r²SCAN gives Mg2Sc2MoWO8 [C2/m] (remark: not the ground state; without LO-TO splitting) a top optical phonon of 656 cm-1.
HSE06 gives Mg2CdO3 [No. 164] (at 2 GPa) a volume of 10.4 Å³/atom.
r²SCAN gives MgGe2S2Se [No. 71] (remark: doubtful) a hole mass (harmonic mean over directions) of 0.144 m_e.
AFQMC gives SnSi2 [No. 12] a cohesive energy of 4.240 eV/atom.
In experiments on GeBi2Te4 (R-3m), the band gap is 0.18 eV. HSE06 gives GeBi2Te4 [No. 166] a calculated smallest direct gap of 1.035 eV.
PBEsol gives GaAl3As2PSb [No. 6] (+1% biaxial strain in the (001) plane) an energy relative to the unstrained cell of 2.143 meV/atom and a mean in-plane stress, positive in tension of 1.430 GPa.
PBEsol predicts that Sr2CaTe3 [No. 164] has a volume of 34.5 Å³/atom.
HISS gives WAg5 [No. 155] (remark: without LO-TO splitting) a top optical phonon of 172 cm-1.
PBEsol predicts that HfNi6Sn [P-6m2] has a calculated band gap of 0.00 eV.
vdW-DF-cx predicts that MoSeTe [R3m] has a shear modulus (Hill average) of 35.59 GPa, a Young's modulus (Hill average) of 85.77 GPa, an elastic constant C11 of 158.4 GPa, an elastic constant C12 of 37.30 GPa and an elastic constant C13 of 17.43 GPa.
HSE06 gives MgZn5SSe5 [Cm] a calculated smallest direct gap of 2.241 eV.
PET-MAD-S 1.6 (machine-learned potential) gives In2Ga4AlP7 [No. 44] an energy of formation of -0.49 eV/atom.
PBEsol predicts that InPO4 [No. 65] (remark: without LO-TO splitting) has a top optical phonon of 849 cm-1.
AK13 predicts that CsCaIrH6 [No. 216] has a mean electronic relative permittivity of 3.060, a long-wavelength refractive index (mean over directions) of 1.749 and a birefringence (extraordinary less ordinary index) of 0.000.
r²SCAN predicts that ZrGe [No. 63] (-1.5% biaxial strain in the (001) plane) has a lattice constant a of 3.772 Å, a lattice constant b of 9.992 Å, a lattice constant c of 3.917 Å, a density of 7.372 g/cm³, a mean distance to the nearest neighbour of 2.666 Å and a shortest distance from Zr to its first shell of neighbours of 2.702 Å.
Experiment gives unstrained ZnIn2Se4 (I-4) a volume of 26.60 Å³/atom (diffraction). vdW-DF3-opt1 predicts that ZnIn2Se4 [No. 111] (-1% biaxial strain in the (001) plane) has a volume of 26.4 Å³/atom.